Computed values

We ran DFT (r2SCAN) on CuAgSbO$_{3}$ (Pc) and found that its Debye temperature from elastic constants is 258.4 K.

We ran PET-OMAD-S (machine-learned potential) on Nb$_{2}$Ru$_{3}$Sn$_{2}$ (R3m) and found that its volume per atom is 17 Å³/atom.

When CrNi3Te4 (R3m) (spins parallel) is calculated with hybrid DFT (HSE06), the calculated VBM–CBM gap is 0.0 eV.

When V$_{4}$SnC$_{2}$Se (P$\bar{6}$m2) is calculated with DFT-PBEsol, the volume per atom is 12 Å³/atom.

When Cd$_{2}$Hf$_{7}$O$_{16}$ (R$\bar{3}$) is calculated with SevenNet-0 (machine-learned potential) (remark: without LO-TO splitting), the highest-frequency Γ mode without LO–TO splitting is 776 cm-1.

When Cd$_{3}$Hg$_{2}$ZnSe$_{6}$ (P3m1) is calculated with DFT-PBEsol, the calculated density is 6.448 g/cm^3, the average nearest-neighbor distance is 2.593 Å, the lattice parameter along the a axis is 4.253 Å, the c is 21.00 Å and the average nearest-neighbor distance at the 4-coordinate Se site is 2.613 Å.

We ran HSE06+D3(BJ) on HF$_{3}$ (P2$_{1}$/m) and found that its optical absorption threshold at 10 per micron is 6.186 eV, its spectral reflectance at 589 nm is 2.146 %, its index of refraction at 589 nm is 1.343, its 589 nm extinction coefficient is 0.000, its index of refraction at 193 nm is 1.585 and its 193 nm extinction coefficient is 0.326.

When BeZn$_{4}$Te$_{5}$ (I$\bar{4}$) is calculated with DFT-PBEsol, the volume per atom is 27 Å³/atom.

We ran DFT (LDA) on Cs$_{2}$RuI$_{6}$ (Fm$\bar{3}$m) (remark: doubtful: it includes the strain energy of another functional's geometry) and found that its enthalpy of formation is -1.0 eV per atom.

When HfMnAu$_{6}$ (C2/m) is calculated with HISS, the density of states within about 0.2 eV of the Fermi energy is 0.253 states/eV per atom, the spin polarisation near the Fermi level is 5.47 % and the maximum spin magnetic moment on a single atom is 4.681 Bohr magnetons.

We ran rMS-RPBEl on YB (Cmcm) and found that its volume per atom is 19 Å³/atom.

When C$_{17}$H$_{22}$B$_{10}$ (P$\bar{1}$) is calculated with PBEsol+D3(BJ) (remark: doubtful), the directional harmonic mean hole mass ⟨1/m$_{h}$*⟩⁻¹ is 5.389 m₀.

When TaNbSe$_{5}$ (C2/m) is calculated with DFT (r2SCAN), the average distance from the Se site to the atoms in its nearest-neighbour shell is 2.545 Å.

We ran PET-OMat-S (machine-learned potential) on Be$_{3}$CdS$_{4}$ (P$\bar{4}$3m) and found that its VRH shear modulus G is 39.49 GPa, its Young's modulus (Voigt–Reuss–Hill average) is 101.8 GPa, its second-order elastic constant C$_{11}$ is 120.7 GPa, its second-order elastic constant C$_{12}$ is 59.93 GPa, its second-order elastic constant C$_{44}$ is 47.08 GPa and its Poisson's ratio (Hill) is 0.288.

We ran hybrid DFT (HSE06) on Ca2Pt2Pd2P3 (I-4m2) and found that its density of states within about 0.2 eV of the Fermi energy is 0.234 states/eV per atom.

When CdHfO3 (R-3) is calculated with DFT-PBEsol, the bulk modulus K is 155 GPa.

We ran DFT-PBEsol on FeAu (P4/mmm) and found that its enthalpy of formation is 0.2 eV per atom.

When Al$_{3}$RhCo$_{4}$Ir$_{4}$ (P2/m) is calculated with DFT (r2SCAN), the magnetic moment is 0.8 μ_B/atom.

When Fe7Al (I4/mmm) is calculated with MACE-MPA-0 (machine-learned potential) (remark: without LO-TO splitting), the highest-frequency Γ mode without LO–TO splitting is 333 cm-1.

We ran DFT-PBEsol on K$_{2}$ZrF$_{4}$Br$_{2}$ (I4/mmm) and found that its wavenumber of the lowest-lying optical phonon at the Brillouin zone centre (negative if imaginary) is 39.43 cm-1, its average electronic part of the relative permittivity is 2.483, its direction-averaged n(0) is 1.576 and its n$_{e}$ − n$_{o}$ is 0.167.

We ran DFT (r2SCAN) on Ba$_{3}$SrSn$_{2}$O$_{6}$ (P$\bar{3}$m1) and found that its directional harmonic mean hole mass ⟨1/m$_{h}$*⟩⁻¹ is 0.869 m₀.

When SnTe (Pnma) (+2.4% biaxial strain in the (100) plane) is calculated with hybrid DFT (HSE06), the calculated min. direct gap is 1.008 eV. As measured, unstrained SnTe (rock salt, Fm-3m) has a band gap of 0.18 eV.

We ran hybrid DFT (HSE06) on rhombohedral barium bismuthate and found that its enthalpy of formation is -1.8 eV per atom.

We ran DFT (r2SCAN) on Mg2LaTaO6 (R-3) (at 5 GPa) and found that its median optical excitation energy is 9.065 eV.